At the DFT-r2SCAN level, CsCuRhF₆ in Imma shows a linear pressure coefficient of Eg of 10.8 meV/GPa, a calculated band-gap deformation potential dE_g/d ln V of -0.60 eV, a calculated logarithmic volume derivative of the minimum direct bandgap of -0.73 eV, a volume scaling exponent of the magnetic moment of 0.20 and a bulk modulus (K) of 55.6 GPa.

According to r2SCAN+U, Bi₂Fe₄O₉ in Pbam has a linear pressure coefficient of Eg of -10.4 meV/GPa, a calculated band-gap deformation potential dE_g/d ln V of 0.91 eV, a calculated logarithmic volume derivative of the minimum direct bandgap of 0.78 eV, a volume scaling exponent of the magnetic moment of 0.06 and a bulk modulus (K) of 87.0 GPa. In experiments on it, the bulk modulus is 74 GPa (X-ray diffraction in a diamond anvil cell).

At the DFT-r2SCAN level, Ag₂AlBS₄ in I4̄ shows a linear pressure coefficient of Eg of 51.9 meV/GPa, a calculated band-gap deformation potential dE_g/d ln V of -4.31 eV, a calculated logarithmic volume derivative of the minimum direct bandgap of -4.05 eV and a bulk modulus (K) of 82.9 GPa.

At the DFT-r2SCAN level, TlS2IO8 in C2/m shows a linear pressure coefficient of Eg of -52.3 meV/GPa, a calculated band-gap deformation potential dE_g/d ln V of 0.46 eV, a calculated logarithmic volume derivative of the minimum direct bandgap of 0.17 eV and a bulk modulus (K) of 8.7 GPa.

At the r2SCAN+rVV10 level, copper(II) tetrafluoroborate (Cu(BF₄)₂) in C2/m shows a linear pressure coefficient of Eg of 0.9 meV/GPa, a calculated band-gap deformation potential dE_g/d ln V of -0.01 eV, a calculated logarithmic volume derivative of the minimum direct bandgap of 0.04 eV, a volume scaling exponent of the magnetic moment of 0.01 and a bulk modulus (K) of 14.1 GPa.

According to DFT-r2SCAN, Al2WO6 in P-31m has a linear pressure coefficient of Eg of 10.0 meV/GPa, a calculated band-gap deformation potential dE_g/d ln V of -2.71 eV, a calculated logarithmic volume derivative of the minimum direct bandgap of -3.27 eV and a bulk modulus (K) of 270 GPa.

According to r2SCAN+U, GaCrWO₆ in P4₂nm has a linear pressure coefficient of Eg of -6.3 meV/GPa, a calculated band-gap deformation potential dE_g/d ln V of 1.43 eV, a calculated logarithmic volume derivative of the minimum direct bandgap of 1.43 eV, a volume scaling exponent of the magnetic moment of 0.21 and a bulk modulus (K) of 229 GPa.

At the r2SCAN+rVV10 level, galena (lead sulfide) shows a linear pressure coefficient of Eg of -63.6 meV/GPa, a calculated band-gap deformation potential dE_g/d ln V of 3.85 eV, a calculated logarithmic volume derivative of the minimum direct bandgap of 3.85 eV and a bulk modulus (K) of 60.6 GPa. Experimentally, it has a pressure slope of the gap of -91 meV/GPa (galena, B1 (rock-salt), 298 K) and a bulk modulus of 58.6 GPa (galena, single crystal, 298 K, adiabatic).

According to DFT-r2SCAN, Sr3Mg2Cu2P4 in P-3m1 has a linear pressure coefficient of Eg of -10.6 meV/GPa, a calculated band-gap deformation potential dE_g/d ln V of 0.68 eV and a bulk modulus (K) of 64.6 GPa.

At the r2SCAN+rVV10 level, niobium tetrabromide (NbBr₄) in C2/m shows a linear pressure coefficient of Eg of -44.6 meV/GPa, a calculated band-gap deformation potential dE_g/d ln V of 0.74 eV, a calculated logarithmic volume derivative of the minimum direct bandgap of 0.57 eV and a bulk modulus (K) of 16.6 GPa.

According to DFT-r2SCAN, Sr₂ZnCoO₂Se₂ in P3m1 has a linear pressure coefficient of Eg of -21.0 meV/GPa, a calculated band-gap deformation potential dE_g/d ln V of 1.31 eV, a calculated logarithmic volume derivative of the minimum direct bandgap of 1.31 eV, a volume scaling exponent of the magnetic moment of 0.17 and a bulk modulus (K) of 62.4 GPa.

According to DFT-r2SCAN, germanium dioxide (GeO₂) in C2/c has a linear pressure coefficient of Eg of 64.1 meV/GPa, a calculated band-gap deformation potential dE_g/d ln V of -1.02 eV, a calculated logarithmic volume derivative of the minimum direct bandgap of -0.86 eV and a bulk modulus (K) of 15.9 GPa. In the lab, GeO2 (P42/mnm) shows a bulk modulus of 247 GPa (powder, diamond-anvil X-ray diffraction).

According to DFT-r2SCAN, BaMo3O10 in P21/c has a linear pressure coefficient of Eg of -5.9 meV/GPa, a calculated band-gap deformation potential dE_g/d ln V of 0.25 eV, a calculated logarithmic volume derivative of the minimum direct bandgap of -0.21 eV and a bulk modulus (K) of 42.8 GPa.

At the r2SCAN+rVV10 level, FrPaCl₆ in R3̄m shows a linear pressure coefficient of Eg of -30.1 meV/GPa, a calculated band-gap deformation potential dE_g/d ln V of 0.38 eV, a calculated logarithmic volume derivative of the minimum direct bandgap of 0.38 eV and a bulk modulus (K) of 12.7 GPa.

At the DFT-r2SCAN level, MnAlSi in I4mm shows a linear pressure coefficient of Eg of 3.1 meV/GPa, a calculated band-gap deformation potential dE_g/d ln V of -0.58 eV, a calculated logarithmic volume derivative of the minimum direct bandgap of -1.37 eV and a bulk modulus (K) of 188 GPa.

According to DFT-r2SCAN, SrGeV2O8 in C2/m has a linear pressure coefficient of Eg of 27.7 meV/GPa, a calculated band-gap deformation potential dE_g/d ln V of -1.58 eV, a calculated logarithmic volume derivative of the minimum direct bandgap of -0.39 eV and a bulk modulus (K) of 56.9 GPa.